Computed values

Sn₄S₅ (space group I4/m); PBEsol+D3(BJ); D(E) averaged from about 0.4 eV below to about 0.4 eV above EF: 0.412 states/eV per atom
Mg₃In₂Sn₃ (space group P1̄); PBEsol; D(E) averaged from about 0.4 eV below to about 0.4 eV above EF: 0.414 states/eV per atom
TaNbRh6Co6Al2 (space group Imm2); PBEsol; D(E) averaged from about 0.4 eV below to about 0.4 eV above EF: 1.165 states/eV per atom; Hill shear modulus: 100.9 GPa; VRH-averaged elastic modulus E: 267.1 GPa; ω_max(Γ) of the simulation cell: 329.8 cm⁻¹; mixing enthalpy with respect to Amm2 TaRh₃Co₃Al and Amm2 NbRh₃Co₃Al: 0.035 meV atom⁻¹; Voigt-Reuss-Hill Poisson ratio ν_VRH: 0.324
NiAg₇ (space group Fm3̄m), Cd(Ag) (next to 12 Ag), 1-in-28 replacement; vdW-DF-cx; D(E) averaged from about 0.4 eV below to about 0.4 eV above EF: 0.383 states/eV per atom
V₃P (space group I4̄); r2SCAN-L; D(E) averaged from about 0.4 eV below to about 0.4 eV above EF: 0.858 states/eV per atom
Fe₃Co₇Pd₂ (space group Pmmm); r2SCAN+rVV10; D(E) averaged from about 0.4 eV below to about 0.4 eV above EF: 0.725 states/eV per atom; spin polarization ratio near the Fermi energy: -63.70 %; max. atomic spin moment ms: 3.069 μ_B
ZrSnTe₁₀ (space group Amm2); LDA; D(E) averaged from about 0.4 eV below to about 0.4 eV above EF: 0.424 states/eV per atom
Ti6CSb (space group R-3), Bi substituting for Sb, 1 in 4; SG4; D(E) averaged from about 0.4 eV below to about 0.4 eV above EF: 0.851 states/eV per atom
Hf2S2SeTe (space group P1); HSE12; D(E) averaged from about 0.4 eV below to about 0.4 eV above EF: 0.087 states/eV per atom
Ti₃Co₂Pd₂As₄ (space group Pm); r2SCAN+SOC; D(E) averaged from about 0.4 eV below to about 0.4 eV above EF: 0.632 states/eV per atom
SrAu₄ZnIn (space group I4̄m2), neutral Au(In), 28-site supercell; HSE06; D(E) averaged from about 0.4 eV below to about 0.4 eV above EF: 0.290 states/eV per atom
Pd₂Ge (space group I4/mmm); HSE06; D(E) averaged from about 0.4 eV below to about 0.4 eV above EF: 0.269 states/eV per atom
Zr₄SiC₂ (space group P2₁/m), neutral Cᵢ, 28-site supercell; SOGGA; D(E) averaged from about 0.4 eV below to about 0.4 eV above EF: 0.451 states/eV per atom
double perovskite Ba₂FeWO₆ (space group Fm3̄m); PBEsol; D(E) averaged from about 0.4 eV below to about 0.4 eV above EF: 0.257 states/eV per atom; spin polarization ratio near the Fermi energy: -99.67 %; max. atomic spin moment ms: 3.583 μ_B [experiment: Ba2FeWO6 (I4/m): ordered moment = 3.49 μB (for Fe, 10 K, neutron powder diffraction)]
LaRu₂In₂B (space group P4/mmm); vdW-DF3-opt2; D(E) averaged from about 0.4 eV below to about 0.4 eV above EF: 0.456 states/eV per atom
HfSnS₂Te₂ (space group P3̄m1), neutral V(S), 24-site supercell; optB88-vdW; D(E) averaged from about 0.4 eV below to about 0.4 eV above EF: 0.271 states/eV per atom
SrNb₇O₉ (space group P4/mmm), neutral V(Nb) (site 2 of 3), 34-site supercell; optB88-vdW; D(E) averaged from about 0.4 eV below to about 0.4 eV above EF: 0.250 states/eV per atom
Hf₂MnB₂ (space group P4/mbm), Re(Mn), 1-in-6 replacement; optB88-vdW; D(E) averaged from about 0.4 eV below to about 0.4 eV above EF: 0.406 states/eV per atom
Pd₃NiSi₄ (space group Pm), neutral V(Si) (site 3 of 4), 32-site supercell; r2SCAN+SOC; D(E) averaged from about 0.4 eV below to about 0.4 eV above EF: 0.243 states/eV per atom
Ca3ZnAl3Sn2 (space group P31m); HISS; D(E) averaged from about 0.4 eV below to about 0.4 eV above EF: 0.274 states/eV per atom
PtPd₆Ag (space group P4/mmm), Cu(Pt), 1-in-4 replacement; r²SCAN; D(E) averaged from about 0.4 eV below to about 0.4 eV above EF: 1.343 states/eV per atom
La₄CSe₃ (space group P2/c); r²SCAN; D(E) averaged from about 0.4 eV below to about 0.4 eV above EF: 0.384 states/eV per atom
Sc₃Ru₂Pt (space group P3̄m1), Ag(Pt), 1-in-6 replacement; HISS; D(E) averaged from about 0.4 eV below to about 0.4 eV above EF: 0.320 states/eV per atom
Zr₆NbRh₅ (space group C2/m); AM05; D(E) averaged from about 0.4 eV below to about 0.4 eV above EF: 0.780 states/eV per atom
InAl5N5P (space group Cm), neutral N vacancy (site 4 of 5), 36-atom cell; PBEsol; D(E) averaged from about 0.4 eV below to about 0.4 eV above EF: 0.104 states/eV per atom
Fe₅Co₃B₈ (space group Cm); WC; D(E) averaged from about 0.4 eV below to about 0.4 eV above EF: 0.718 states/eV per atom; spin polarization ratio near the Fermi energy: -58.70 %; max. atomic spin moment ms: 1.161 μ_B
Ca₂PdRh₃Ge₂P₂ (space group C2); BEEF-vdW; D(E) averaged from about 0.4 eV below to about 0.4 eV above EF: 0.569 states/eV per atom; mixing enthalpy with respect to I4mm CaRh₂GeP and I4mm CaPd₂GeP: 18.63 meV atom⁻¹
V₁₅Rh (space group Pm3̄m), W(V) (site 4 of 4), 1-in-30 replacement; HSE06 (remark: doubtful: the cells may differ in a second way, such as a distortion that only some of them made, so their differences needn't come from the stated change); D(E) averaged from about 0.4 eV below to about 0.4 eV above EF: 0.970 states/eV per atom
Cs₂NaYbCl₆ (space group Fm3̄m), Sr(Na), 1-in-4 replacement; HSE06; D(E) averaged from about 0.4 eV below to about 0.4 eV above EF: 0.705 states/eV per atom
Y₂FeCo₃ (space group P6₃/mmc); optPBE-vdW; D(E) averaged from about 0.4 eV below to about 0.4 eV above EF: 1.179 states/eV per atom; spin polarization ratio near the Fermi energy: -35.63 %; max. atomic spin moment ms: 2.098 μ_B
Co₂Al₅ (space group P6₃/mmc), Pt(Co) (12-fold site), 1-in-8 replacement; PBEsol; D(E) averaged from about 0.4 eV below to about 0.4 eV above EF: 0.275 states/eV per atom
Mg₆Ga₅N (space group R3̄c); HSE06; D(E) averaged from about 0.4 eV below to about 0.4 eV above EF: 0.240 states/eV per atom